DFT results

BEEF-vdW predicts that Mg3Pt2Sn4 [C2/m] has a formation energy from the elements of -0.30 eV atom⁻¹.
DFT-LDA gives La2Au6In [Fm-3m] (remark: doubtful: it includes the strain energy of another functional's geometry) a formation energy from the elements of -0.51 eV atom⁻¹.
HSE gives SrZn5Te6 [C2/m] (remark: doubtful: it includes the strain energy of another functional's geometry) a formation energy from the elements of -0.52 eV atom⁻¹.
revTPSS predicts that rhombohedral ordered Mg0.8Hg0.2Te [R-3m] has a formation energy from the elements of -0.70 eV atom⁻¹.
PET-MAD-S 1.6 (machine-learned potential) gives tetragonal Sr2Zn3Ge5 [P-4m2] a formation energy from the elements of -0.28 eV atom⁻¹.
PET-MAD-S 1.6 (machine-learned potential) gives KHgBr3 [Pm-3m] a formation energy from the elements of -1.19 eV atom⁻¹. Experiment gives KHgBr3 (phase not stated) a formation enthalpy of -550.2 kJ/mol.
HSE gives monoclinic Zr4PtSi4 [C2/m] (remark: doubtful: it includes the strain energy of another functional's geometry) a formation energy from the elements of -1.12 eV atom⁻¹.
MACE-MPA-0 (machine-learned potential) gives cubic Sr3GeO5 [P-43m] a formation energy from the elements of -2.67 eV atom⁻¹.
RPA@r2SCAN predicts that rhombohedral SrLaPSe [R3m] has a formation energy from the elements of -1.96 eV atom⁻¹.
TM gives monoclinic IrGa2 [C2/m] (remark: doubtful: it includes the strain energy of another functional's geometry) a formation energy from the elements of -0.44 eV atom⁻¹.
DFT-LDA gives Sr3Ca3As4P2 [P-62m] (remark: doubtful: it includes the strain energy of another functional's geometry) a formation energy from the elements of -1.10 eV atom⁻¹.
WC gives rhombohedral ordered Hg0.4Cd0.6Te [R3m] a formation energy from the elements of -0.25 eV atom⁻¹.
RPA@PBEsol gives L12 TiAl3 [Pm-3m] (remark: doubtful: it includes the strain energy of another functional's geometry) a formation energy from the elements of -0.36 eV atom⁻¹. Experimentally, TiAl3 (I4/mmm) has a formation enthalpy of -147.7 kJ/mol (298 K, direct reaction calorimetry).
r2SCAN+D3(BJ) predicts that monoclinic ZrSnSSe3 [Cm] has a formation energy from the elements of -0.99 eV atom⁻¹.
SevenNet-l3i5 (machine-learned potential) predicts that L12 TaCo3 [Pm-3m] has a formation energy from the elements of -0.27 eV atom⁻¹.
r²SCAN gives tetragonal Zr2Ir2Zn [P4/mbm] a formation energy from the elements of -0.70 eV atom⁻¹.
r²SCAN gives orthorhombic HfSn2 [Cmcm] a formation energy from the elements of -0.20 eV atom⁻¹.
MS2 gives Sc6TeO12 [R-3] (remark: doubtful: it includes the strain energy of another functional's geometry) a formation energy from the elements of -3.28 eV atom⁻¹.
DFT-LDA predicts that LiCd2GaTe4 [I-4] has a formation energy from the elements of -0.43 eV atom⁻¹.
DFT-LDA gives orthorhombic TiWPtSi3 [Amm2] (remark: doubtful: it includes the strain energy of another functional's geometry) a formation energy from the elements of -0.41 eV atom⁻¹.
PET-MAD-S 1.6 (machine-learned potential) predicts that orthorhombic ordered ZrAuAl1.5Ga0.5 [Fmmm] has a formation energy from the elements of -0.59 eV atom⁻¹.
r²SCAN predicts that monoclinic ordered ZrW0.5Mo0.5Cr [C2/m] has a formation energy from the elements of 0.04 eV atom⁻¹.
MS-B86bl predicts that Mg2GdNi9 [R-3m] (remark: doubtful) has a formation energy from the elements of -0.23 eV atom⁻¹.
r²SCAN predicts that orthorhombic LiCa5Cd5Sn [Imm2] has a formation energy from the elements of -0.40 eV atom⁻¹.
SOGGA predicts that VCrMnGe [F-43m] (remark: doubtful) has a formation energy from the elements of -0.26 eV atom⁻¹.
GGA-PBEsol gives triclinic HZn2PSe5 [P-1] a formation energy from the elements of -0.25 eV atom⁻¹.
DFT-LDA predicts that cubic Hf4GaS8 [F-43m] (remark: doubtful: it includes the strain energy of another functional's geometry) has a formation energy from the elements of -1.59 eV atom⁻¹.
PET-OMat-S (machine-learned potential) predicts that orthorhombic Mo3Pt5 [Pmm2] has a formation energy from the elements of -0.24 eV atom⁻¹.
GGA-PBEsol predicts that orthorhombic Ru2AgCu3 [Amm2] has a formation energy from the elements of 0.46 eV atom⁻¹.
GGA-PBEsol gives orthorhombic FeCoPt [Pnma] a formation energy from the elements of -0.06 eV atom⁻¹.
GGA-PBEsol predicts that tetragonal ordered CaSn0.5Ge0.5O3 [I4/m] has a formation energy from the elements of -2.31 eV atom⁻¹.
HSE predicts that rhombohedral LiScO2 [R-3m] has a formation energy from the elements of -2.99 eV atom⁻¹.